Calculated properties

DFT-PBEsol gives Zr2Fe2Al (C2/m, monoclinic) a volume of 16 Å³ per atom.

hybrid DFT (HSE06) predicts that BaSrCaB2O6 (Cm, monoclinic) has a computed smallest direct gap of 5.624 eV.

DFT (r2SCAN) gives Rb3Ag2I5 (Immm, orthorhombic) a lowest optical phonon at the zone centre (negative if imaginary) of 10.81 cm⁻¹, a mean electronic relative permittivity of 3.607 and a long-wavelength refractive index (mean over directions) of 1.899.

PBEsol+SOC predicts that SFWO (Sr2FeWO6) (Fm-3m, cubic) has a density of states within about 0.2 eV of the Fermi level of 0.202 states/eV per atom, a largest spin moment on one atom of 3.659 μB and a largest orbital moment on one atom, in size of 0.086 μB. When Sr2FeWO6 (P21/c) is measured, the ordered moment is 3.86 μB (for Fe, 10 K, neutron powder diffraction).

DFT (LDA) gives BaRaPd2O6 (P3m1, trigonal) a mean electron effective mass of 1.33 electron masses.

MACE-MPA-0+D3(BJ) (machine-learned potential) gives SrGa4O7 (C2/c, monoclinic) a volume of 14 Å³ per atom. As measured, it has a volume of 14.11 Å³/atom (diffraction).

hybrid DFT (HSE06) predicts that MoRhAl (I4mm) has a density of states within about 0.2 eV of the Fermi level of 0.442 states/eV per atom, a mean Fermi velocity of 3.501 10⁵ m/s, a shear modulus (Hill average) of 129.8 GPa, a Young's modulus (Hill average) of 329.2 GPa, a Poisson's ratio (Hill average) of 0.268 and a longitudinal speed of sound in a polycrystal of 6.775 km/s.

GFN1-xTB (tight binding) gives PtS (P42/mmc) (-1.5% biaxial strain in the (100) plane) an energy relative to the unstrained cell of 4.023 meV/atom and a mean in-plane stress, positive in tension of -2.391 GPa.